{"formula": "GeSi5", "sg": "P3m1", "case": "at 3 gigapascals", "xc": "r²SCAN", "minimum optical phonon frequency ω_min at the Γ point (imaginary modes negative) [1/cm]": 87.50}
{"formula": "Ga4NP3", "sg": "P-4m2", "xc": "GFN1-xTB (tight binding)", "minimum optical phonon frequency ω_min at the Γ point (imaginary modes negative) [1/cm]": 77.05}
{"formula": "L10 TiGa", "sg": "P4/mmm", "case": "+1.2% uniaxial strain along [001]", "xc": "MACE-MPA-0 (machine-learned potential)", "minimum optical phonon frequency ω_min at the Γ point (imaginary modes negative) [1/cm]": 157.9}
{"formula": "hexagonal cadmium(II) sulfide", "case": "+6.75% shear deformation between [0001] and [1-100]", "xc": "Stillinger-Weber (force field)", "minimum optical phonon frequency ω_min at the Γ point (imaginary modes negative) [1/cm]": 94.40}
{"formula": "Mg5CuO6", "sg": "C2/m", "xc": "SevenNet-0 (machine-learned potential)", "minimum optical phonon frequency ω_min at the Γ point (imaginary modes negative) [1/cm]": 148.9}
{"formula": "ordered Cd0.75Zn0.25", "sg": "Pm-3m", "xc": "SevenNet-l3i5 (machine-learned potential)", "minimum optical phonon frequency ω_min at the Γ point (imaginary modes negative) [1/cm]": 54.83}
{"formula": "RbFePBr", "sg": "Cc", "xc": "GGA-PBE", "remark": "doubtful", "minimum optical phonon frequency ω_min at the Γ point (imaginary modes negative) [1/cm]": 41.81}
{"formula": "Cd2AsBr", "sg": "P3m1", "xc": "GGA-PBEsol", "minimum optical phonon frequency ω_min at the Γ point (imaginary modes negative) [1/cm]": 30.75}
{"formula": "calcium titanium trioxide (CaTiO3)", "sg": "R-3", "xc": "GGA-PBE", "minimum optical phonon frequency ω_min at the Γ point (imaginary modes negative) [1/cm]": 180.9, "mean electronic dielectric constant ε∞": 4.675, "n∞ (orientational average)": 2.162, "birefringence (ne − no)": -0.255, "measured": "CaTiO3 (perovskite, Pnma): electronic permittivity 6.3, refractive index 2.34 (natural mineral), size of the birefringence 0.017 (at 589 nm)"}
{"formula": "ordered Sn0.5Ge0.5S2", "sg": "P-421m", "xc": "GGA-PBE", "minimum optical phonon frequency ω_min at the Γ point (imaginary modes negative) [1/cm]": -128.7}
{"formula": "wurtzite mercury(II) telluride", "sg": "P63mc", "case": "(11-20) plane strained biaxially by -1.5%", "xc": "LDA", "minimum optical phonon frequency ω_min at the Γ point (imaginary modes negative) [1/cm]": 16.70}
{"formula": "ordered AlAs0.5Sb0.5", "sg": "P3m1", "case": "(0001) plane strained biaxially by -2%", "xc": "GGA-PBEsol", "minimum optical phonon frequency ω_min at the Γ point (imaginary modes negative) [1/cm]": 50.74}
{"formula": "Ge2CO2", "sg": "I-4m2", "case": "(001) plane strained biaxially by +0.5%", "xc": "PBE+D3", "minimum optical phonon frequency ω_min at the Γ point (imaginary modes negative) [1/cm]": 168.4}
{"formula": "PtAu", "sg": "P-6m2", "case": "+2.25% equibiaxial strain in (0001), other strain components zero", "xc": "revPBE", "minimum optical phonon frequency ω_min at the Γ point (imaginary modes negative) [1/cm]": 36.35}
{"formula": "YTaO4", "sg": "P-4m2", "case": "on the lattice of InTaO4", "xc": "SevenNet-0 (machine-learned potential)", "minimum optical phonon frequency ω_min at the Γ point (imaginary modes negative) [1/cm]": -115.7}
{"formula": "tetradymite-type Sb2SeTe2", "sg": "R-3m", "case": "uniaxial strain ∥ [11-20]: +1.5%", "xc": "PBE+D3(BJ)", "minimum optical phonon frequency ω_min at the Γ point (imaginary modes negative) [1/cm]": 48.83}
{"formula": "GaAl2N3", "sg": "P3m1", "xc": "GGA-PBEsol", "minimum optical phonon frequency ω_min at the Γ point (imaginary modes negative) [1/cm]": 90.87, "mean electronic dielectric constant ε∞": 4.965, "n∞ (orientational average)": 2.228, "birefringence (ne − no)": 0.043, "measured": "GaAl2N3 (alloy, P63mc): refractive index 2.211 (film, along c, prism coupling at 632.8 nm)"}
{"formula": "Ba2BiSbO6", "sg": "R-3", "case": "(10-10) plane strained biaxially by +0.8%", "xc": "MACE-MPA-0 (machine-learned potential)", "minimum optical phonon frequency ω_min at the Γ point (imaginary modes negative) [1/cm]": 42.92}
{"formula": "Ba2HfZrO6", "sg": "P4/mmm", "case": "uniaxial strain ∥ [110]: -0.5%", "xc": "GGA-PBEsol", "minimum optical phonon frequency ω_min at the Γ point (imaginary modes negative) [1/cm]": 78.97, "mean electronic dielectric constant ε∞": 4.830, "n∞ (orientational average)": 2.198}
{"formula": "Ga4PN3", "sg": "P-43m", "case": "at 10 gigapascals", "xc": "GFN1-xTB (tight binding)", "minimum optical phonon frequency ω_min at the Γ point (imaginary modes negative) [1/cm]": 94.24}
{"formula": "TaVS5", "sg": "I4mm", "xc": "PET-OMAD-S (machine-learned potential)", "minimum optical phonon frequency ω_min at the Γ point (imaginary modes negative) [1/cm]": -44.22}
{"formula": "CdSiN2", "sg": "R3m", "case": "at 4 gigapascals", "xc": "MACE-MPA-0 (machine-learned potential)", "minimum optical phonon frequency ω_min at the Γ point (imaginary modes negative) [1/cm]": 112.6}
{"formula": "2H-SiC", "sg": "P63mc", "xc": "SevenNet-l3i5 (machine-learned potential)", "minimum optical phonon frequency ω_min at the Γ point (imaginary modes negative) [1/cm]": 236.4}
{"formula": "Pb3ZnO4", "sg": "P4/mmm", "xc": "r2SCAN+rVV10", "minimum optical phonon frequency ω_min at the Γ point (imaginary modes negative) [1/cm]": -324.3}
{"formula": "molybdenum(IV) sulfide (MoS2)", "case": "atomically thin sheet, -1.2% equibiaxial in-plane strain", "xc": "MACE-MPA-0 (machine-learned potential)", "minimum optical phonon frequency ω_min at the Γ point (imaginary modes negative) [1/cm]": 261.4}
{"formula": "SrSnO3", "sg": "Pm-3m", "case": "at 20 GPa", "xc": "GGA-PBEsol", "minimum optical phonon frequency ω_min at the Γ point (imaginary modes negative) [1/cm]": 119.0, "mean electronic dielectric constant ε∞": 3.998, "n∞ (orientational average)": 2.000, "birefringence (ne − no)": 0.000}
{"formula": "NaInBr4", "sg": "P3m1", "case": "uniaxial strain ∥ [11-20]: -1.5%", "xc": "optB88-vdW", "minimum optical phonon frequency ω_min at the Γ point (imaginary modes negative) [1/cm]": 28.30}
{"formula": "ordered Mg0.5Cd0.5Te", "sg": "P-4m2", "case": "uniaxial strain ∥ [001]: +2.4%", "xc": "PBE+D3(BJ)", "minimum optical phonon frequency ω_min at the Γ point (imaginary modes negative) [1/cm]": 37.44}
{"formula": "GeSn2N4", "sg": "P21/m", "xc": "MACE-MPA-0 (machine-learned potential)", "minimum optical phonon frequency ω_min at the Γ point (imaginary modes negative) [1/cm]": 59.67}
{"formula": "MgZnSeTe", "sg": "Pmm2", "case": "+0.5% biaxial strain in the (001) plane", "xc": "WC", "minimum optical phonon frequency ω_min at the Γ point (imaginary modes negative) [1/cm]": 51.44}
{"formula": "BeGa2O4", "sg": "P21/m", "case": "(001) plane strained biaxially by +2.4%", "xc": "PET-OMat-S+D3(BJ) (machine-learned potential)", "minimum optical phonon frequency ω_min at the Γ point (imaginary modes negative) [1/cm]": 77.70}
{"formula": "K2FeCoSe4", "sg": "C2", "xc": "MACE-MPA-0 (machine-learned potential)", "minimum optical phonon frequency ω_min at the Γ point (imaginary modes negative) [1/cm]": 42.74}